First-principles data

hcp scandium [P6<sub>3</sub>/mmc] by DFT (PBE) => DOS near E<sub>F</sub> (about ±0.2 eV) 2.010 states/eV per atom, isotropic shear modulus μ (Hill approximation) 30.30 GPa, E<sub>VRH</sub> 76.89 GPa, C<sub>11</sub> 99.67 GPa, C<sub>12</sub> 39.52 GPa, C<sub>13</sub> 30.42 GPa; vs experiment: shear modulus 28.8 GPa (hcp, polycrystal), Young's modulus 75.2 GPa (298 K), C11 99.3 GPa (α, hcp, 300 K), C12 45.7 GPa (hcp, single crystal, 298 K), C13 29.4 GPa (295 K, measured values compiled by Hearmon)
fcc palladium, 8 GPa by r2SCAN meta-GGA => DOS near E<sub>F</sub> (about ±0.2 eV) 1.974 states/eV per atom, Fermi velocity averaged over the Fermi surface 3.022 10⁵ m/s, intraband plasma frequency ω<sub>p</sub> (isotropic average) 7.585 eV, directionally averaged resistivity–mean free path product 4.312 10⁻¹⁶ Ω m²; vs experiment: Pd (Fm-3m) at ambient pressure: plasma energy 6.5 eV (crystalline, Drude fit)
nickel(II) telluride (NiTe) [P6<sub>3</sub>/mmc], in the PdTe lattice by DFT (PBE) => DOS near E<sub>F</sub> (about ±0.2 eV) 0.790 states/eV per atom, Fermi velocity averaged over the Fermi surface 3.990 10⁵ m/s, largest on-site spin moment 0.000 μ_B
Pd<sub>2</sub>CuIn [P3m1] by r2SCAN meta-GGA => DOS near E<sub>F</sub> (about ±0.2 eV) 0.417 states/eV per atom, Fermi velocity averaged over the Fermi surface 6.183 10⁵ m/s, intraband plasma frequency ω<sub>p</sub> (isotropic average) 5.633 eV, ω<sub>p</sub> (basal plane) 5.861 eV, Drude plasma energy ħω_p along the c axis 5.147 eV, directionally averaged resistivity–mean free path product 11.24 10⁻¹⁶ Ω m²
copper dialuminide (CuAl<sub>2</sub>) [Cmcm] by DFT-LDA => DOS near E<sub>F</sub> (about ±0.2 eV) 0.333 states/eV per atom
hcp rubidium [P6<sub>3</sub>/mmc] by DFT (PBEsol) => DOS near E<sub>F</sub> (about ±0.2 eV) 0.887 states/eV per atom, isotropic shear modulus μ (Hill approximation) 0.70 GPa, E<sub>VRH</sub> 1.95 GPa, energy relative to the body-centred cubic (bcc) structure 3.50 meV atom⁻¹, Voigt-Reuss-Hill Poisson ratio ν<sub>VRH</sub> 0.389, polycrystalline longitudinal sound velocity 1.534 km/s; vs experiment: Rb (Im-3m): Poisson's ratio 0.352 (Voigt-Reuss-Hill average of measured elastic constants), longitudinal speed of sound 1.43 km/s (298 K); Rb (bcc, Im-3m): shear modulus 0.91 GPa, Young's modulus 2.35 GPa (300 K, annealed)
CaGaSnH [P3m1], on the lattice of CaGaGeH by DFT (PBE) => DOS near E<sub>F</sub> (about ±0.2 eV) 0.028 states/eV per atom
fluorite-type PtGa<sub>2</sub> by r2SCAN meta-GGA => DOS near E<sub>F</sub> (about ±0.2 eV) 0.353 states/eV per atom, Fermi velocity averaged over the Fermi surface 11.31 10⁵ m/s
hcp Hf [P63/mmc] by MS2 => DOS near E<sub>F</sub> (about ±0.2 eV) 0.749 states/eV per atom, Fermi velocity averaged over the Fermi surface 3.839 10⁵ m/s
NbMoN2 [Pmm2] by DFT (PBEsol) => DOS near E<sub>F</sub> (about ±0.2 eV) 0.385 states/eV per atom, Fermi velocity averaged over the Fermi surface 4.680 10⁵ m/s, isotropic shear modulus μ (Hill approximation) 208.5 GPa, E<sub>VRH</sub> 523.9 GPa, intraband plasma frequency ω<sub>p</sub> (isotropic average) 4.990 eV, directionally averaged resistivity–mean free path product 10.58 10⁻¹⁶ Ω m²
CrB-type calcium monosilicide by DFT (PBEsol) => DOS near E<sub>F</sub> (about ±0.2 eV) 0.464 states/eV per atom, Fermi velocity averaged over the Fermi surface 3.732 10⁵ m/s, isotropic shear modulus μ (Hill approximation) 40.94 GPa, E<sub>VRH</sub> 99.06 GPa, Voigt-Reuss-Hill Poisson ratio ν<sub>VRH</sub> 0.210, polycrystalline longitudinal sound velocity 6.741 km/s
B2 MgLa by DFT (PBE) => DOS near E<sub>F</sub> (about ±0.2 eV) 1.062 states/eV per atom, Fermi velocity averaged over the Fermi surface 3.370 10⁵ m/s, intraband plasma frequency ω<sub>p</sub> (isotropic average) 3.563 eV, directionally averaged resistivity–mean free path product 15.41 10⁻¹⁶ Ω m²
WSiC<sub>2</sub> [P3m1] by optB88-vdW => DOS near E<sub>F</sub> (about ±0.2 eV) 0.273 states/eV per atom, Fermi velocity averaged over the Fermi surface 4.506 10⁵ m/s
LaRh<sub>2</sub>Si<sub>2</sub> [I4/mmm] by r2SCAN meta-GGA => DOS near E<sub>F</sub> (about ±0.2 eV) 0.479 states/eV per atom, intraband plasma frequency ω<sub>p</sub> (isotropic average) 4.087 eV, ω<sub>p</sub> (basal plane) 3.451 eV, Drude plasma energy ħω_p along the c axis 5.128 eV, directionally averaged resistivity–mean free path product 15.46 10⁻¹⁶ Ω m², ρλ perpendicular to the c-axis 19.24 10⁻¹⁶ Ω m²
A15 Mo<sub>3</sub>Al [Pm-3n], 3 GPa by DFT-LDA => DOS near E<sub>F</sub> (about ±0.2 eV) 0.390 states/eV per atom
PtIn<sub>2</sub> [Fm-3m] by r2SCAN meta-GGA => DOS near E<sub>F</sub> (about ±0.2 eV) 0.364 states/eV per atom, Fermi velocity averaged over the Fermi surface 11.89 10⁵ m/s, intraband plasma frequency ω<sub>p</sub> (isotropic average) 7.928 eV, directionally averaged resistivity–mean free path product 9.595 10⁻¹⁶ Ω m²
CsCl-type LuHg by LDA+SOC => DOS near E<sub>F</sub> (about ±0.2 eV) 0.785 states/eV per atom, Fermi velocity averaged over the Fermi surface 4.505 10⁵ m/s
ZrTa2C3 [I4/mmm] by r2SCAN meta-GGA => DOS near E<sub>F</sub> (about ±0.2 eV) 0.285 states/eV per atom, intraband plasma frequency ω<sub>p</sub> (isotropic average) 6.838 eV, ω<sub>p</sub> (basal plane) 6.729 eV, Drude plasma energy ħω_p along the c axis 7.051 eV, directionally averaged resistivity–mean free path product 9.139 10⁻¹⁶ Ω m², ρλ perpendicular to the c-axis 9.363 10⁻¹⁶ Ω m²
RuIrNiAl<sub>3</sub> [P4mm] by rSCAN => DOS near E<sub>F</sub> (about ±0.2 eV) 0.255 states/eV per atom
ordered Hf<sub>0.5</sub>Ti<sub>0.5</sub>N [P4/nmm] by r2SCAN meta-GGA => DOS near E<sub>F</sub> (about ±0.2 eV) 0.372 states/eV per atom
face-centered cubic aluminum, -1% uniaxial strain parallel to [110] by DFT (PBEsol) => DOS near E<sub>F</sub> (about ±0.2 eV) 0.381 states/eV per atom, Fermi velocity averaged over the Fermi surface 14.89 10⁵ m/s, intraband plasma frequency ω<sub>p</sub> (isotropic average) 12.43 eV, directionally averaged resistivity–mean free path product 5.031 10⁻¹⁶ Ω m², strain-induced change in total energy 0.869 meV atom⁻¹, applied uniaxial stress (σ > 0 for tension) -1.392 GPa; vs experiment: unstrained Al (Fm-3m): plasma energy 14.98 eV, product of resistivity and mean free path 7.6 10⁻¹⁶ Ω m² (single crystal, by Fuchs' model, residual resistivity against thickness)
HfRh<sub>3</sub> [Pm-3m], -3.6% biaxial strain parallel to (001), zero out-of-plane strain by PBE+SOC => DOS near E<sub>F</sub> (about ±0.2 eV) 0.781 states/eV per atom, Fermi velocity averaged over the Fermi surface 4.732 10⁵ m/s
NiCuSn<sub>2</sub> [P-3m1], in the AuCuSn<sub>2</sub> lattice by DFT (PBE) => DOS near E<sub>F</sub> (about ±0.2 eV) 0.569 states/eV per atom, Fermi velocity averaged over the Fermi surface 6.610 10⁵ m/s
cubic Laves phase YPt<sub>2</sub> by r2SCAN meta-GGA => DOS near E<sub>F</sub> (about ±0.2 eV) 0.516 states/eV per atom, intraband plasma frequency ω<sub>p</sub> (isotropic average) 3.705 eV, directionally averaged resistivity–mean free path product 17.98 10⁻¹⁶ Ω m²
Tc [Fm-3m] by DFT (PBEsol) => DOS near E<sub>F</sub> (about ±0.2 eV) 1.070 states/eV per atom, Fermi velocity averaged over the Fermi surface 7.057 10⁵ m/s, isotropic shear modulus μ (Hill approximation) 160.1 GPa, E<sub>VRH</sub> 413.4 GPa, C<sub>11</sub> 483.9 GPa, C<sub>12</sub> 253.5 GPa; vs experiment: Tc (hcp, P63/mmc): shear modulus 123 GPa (polycrystal, 298 K), Young's modulus 328 GPa (polycrystal, 78 K)
YAg2In [Fm-3m] by DFT (PBEsol) => DOS near E<sub>F</sub> (about ±0.2 eV) 0.344 states/eV per atom, Fermi velocity averaged over the Fermi surface 7.278 10⁵ m/s, isotropic shear modulus μ (Hill approximation) 28.53 GPa, E<sub>VRH</sub> 77.38 GPa, C<sub>11</sub> 107.3 GPa, C<sub>12</sub> 81.07 GPa
InTe [Fm-3m], at 6 GPa by DFT (PBE) => DOS near E<sub>F</sub> (about ±0.2 eV) 0.405 states/eV per atom, Fermi velocity averaged over the Fermi surface 11.20 10⁵ m/s
Cu3Au-type TiPt<sub>3</sub> by r2SCAN meta-GGA (remark: doubtful) => DOS near E<sub>F</sub> (about ±0.2 eV) 0.327 states/eV per atom
PtRu<sub>2</sub> [P-3m1] by DFT-LDA => DOS near E<sub>F</sub> (about ±0.2 eV) 1.024 states/eV per atom, Fermi velocity averaged over the Fermi surface 5.242 10⁵ m/s
rocksalt zirconium carbide by DFT (PBEsol) => DOS near E<sub>F</sub> (about ±0.2 eV) 0.153 states/eV per atom, Fermi velocity averaged over the Fermi surface 5.631 10⁵ m/s, isotropic shear modulus μ (Hill approximation) 171.6 GPa, E<sub>VRH</sub> 414.6 GPa, C<sub>11</sub> 499.6 GPa, C<sub>12</sub> 105.2 GPa; vs experiment: shear modulus 170 GPa (cubic, 293 K, polycrystal average from single-crystal data), Young's modulus 400 GPa (ceramic, typical value), C11 472 GPa (single crystal, 298 K, carbon-deficient, ZrC0.89 to ZrC0.94), C12 98.7 GPa (single crystal, 298 K, carbon-deficient, ZrC0.89 to ZrC0.94)
In2AlAs3 [P-3m1] by DFT-LDA => DOS near E<sub>F</sub> (about ±0.2 eV) 0.484 states/eV per atom, isotropic shear modulus μ (Hill approximation) 29.28 GPa, E<sub>VRH</sub> 78.39 GPa, C<sub>11</sub> 119.4 GPa, C<sub>12</sub> 55.89 GPa, C<sub>13</sub> 68.25 GPa
Ta<sub>2</sub>NbN<sub>3</sub> [P-6] by r2SCAN meta-GGA (remark: doubtful) => DOS near E<sub>F</sub> (about ±0.2 eV) 0.093 states/eV per atom